Simulation summary

compound  space group  case  method  remark  result  expt.
ZrPt₆Ag  P4/mmm, no. 123  -  PET-OMat-S (machine-learned potential)  -  heat of formation -0.6 eV atom⁻¹  -
CsRb₂CdF₅  Immm, no. 71  -  DFT (LDA)  -  volume per atom 19 Å^3/atom  -
HfPd  P4/nmm, no. 129  under biaxial strain of +1.5% in the (110) plane  optB88-vdW  -  electronic density of states near the Fermi level (within about 0.2 eV) 0.869 states/eV per atom  -
Y₃Tl  Pm3̄m, no. 221  under biaxial strain of +0.75% in the (111) plane  SevenNet-0 (machine-learned potential)  -  energy relative to the unstrained structure 0.460 meV atom⁻¹; mean in-plane normal stress in the tension-positive convention 0.336 GPa  -
Fe₄Pt₂Au₃  Imm2, no. 44  -  DFT (PBEsol)  -  density 15.58 g cm⁻³; average distance from each atom to its closest neighbor 2.571 angstrom; length of lattice vector a 3.862 angstrom; b lattice parameter 8.151 angstrom; length of lattice vector c 8.157 angstrom; mean distance between the gold site and the 12 closest atoms 2.768 angstrom  -
LaCoSi  P4/nmm, no. 129  -  DFT (PBEsol)  -  density 6.548 g cm⁻³; average distance from each atom to its closest neighbor 2.540 angstrom; length of lattice vector a 4.000 angstrom; length of lattice vector c 7.162 angstrom; mean distance between the cobalt site and the 4 closest atoms 2.306 angstrom  a = 4.064, c = 7.169 Å (polycrystal, X-ray diffraction)
Ti4AlSiC2  P-6m2  -  r²SCAN+SOC  -  theoretical band-gap energy 0.0 eV  -
Ba₃Ni₂O₆  I4/mmm, no. 139  under biaxial strain of -2.4% in the (100) plane  HLE17  -  electronic density of states near the Fermi level (within about 0.4 eV) 0.527 states/eV per atom; electron spin polarization in an energy window around EF 29.04 %; highest spin magnetic moment among all atomic sites 0.931 μ_B  -
LiLuNiSi  F4̄3m, no. 216  -  B3LYP  -  incompressibility 99 GPa  -
AuAg4CuSn4  Pm  -  DFT (PBEsol)  -  heat of formation 0.0 eV atom⁻¹  -
Sc4PtNi2Al  R-3m  -1% biaxial strain in the (0001) plane  hybrid DFT (HSE06)  -  electronic density of states near the Fermi level (within about 0.2 eV) 0.497 states/eV per atom; energy relative to the unstrained structure 2.163 meV atom⁻¹; mean in-plane normal stress in the tension-positive convention -1.986 GPa  -
GeV₂C₂Sn  I4̄m2, no. 119  -  PBEsol+DMFT  -  theoretical band-gap energy 0.0 eV  -
CrMnCo4Al2  P4/mmm  -  hybrid DFT (HSE06)  doubtful: the cell isn't fully relaxed  theoretical band-gap energy 0.0 eV  -
ilmenite CdTiO₃  R3̄, no. 148  -  DFT (PBEsol)  -  theoretical band-gap energy 3.0 eV  CdTiO3 (R-3): band gap 4.0 eV (film, 151.04 nm, UV-Vis transmission)
VSTe  I2₁2₁2₁, no. 24  -  DFT (r2SCAN)  -  electronic density of states near the Fermi level (within about 0.2 eV) 0.559 states/eV per atom; electron spin polarization in an energy window around EF 99.98 %; highest spin magnetic moment among all atomic sites 1.489 μ_B  -
Co₃Ni₂Cu  P4mm, no. 99  -  vdW-DF-C09  doubtful: it includes the strain energy of another functional's geometry  heat of formation 0.1 eV atom⁻¹  -
Zr₄AlN₅  R3̄m, no. 166  -  DFT (r2SCAN)  -  electronic density of states near the Fermi level (within about 0.2 eV) 0.222 states/eV per atom  -
LaNa₂BiS₄  P2/m, no. 10  -  DFT (r2SCAN)  -  mh* (harmonic average over directions) 0.587 mₑ  -
β-WB  Cmcm  -0.8% uniaxial strain along [010]  PET-OMat-S (machine-learned potential)  -  volume per atom 10 Å^3/atom  unstrained WB (I41/amd): volume 10.27 Å³/atom (diffraction)
Co5Pd  P4/mmm  -1.5% biaxial strain in the (110) plane  SevenNet-l3i5 (machine-learned potential)  -  energy relative to the unstrained structure 3.223 meV atom⁻¹; mean in-plane normal stress in the tension-positive convention -2.999 GPa  -
Hf₂AlN  R3̄m, no. 166  using the Hf₂GaN cell parameters  mBEEF  -  electronic density of states near the Fermi level (within about 0.2 eV) 0.319 states/eV per atom; average Fermi velocity 5.731 10⁵ m/s  -
C₄H₅N₃Se₅  P1̄, no. 2  -  HSE06+D3(BJ)  -  theoretical smallest direct gap 1.827 eV  -
CuAlS₂  Pmn2₁, no. 31  -  HSEsol  doubtful  optical extinction coefficient at a wavelength of 193 nm 0.855  -
Sr3V2O8  C2  -  hybrid DFT (HSE06)  -  theoretical smallest direct gap 5.434 eV  Sr3V2O8 (R-3m): band gap 3.45 eV (powder, 295 K, UV-visible diffuse reflectance)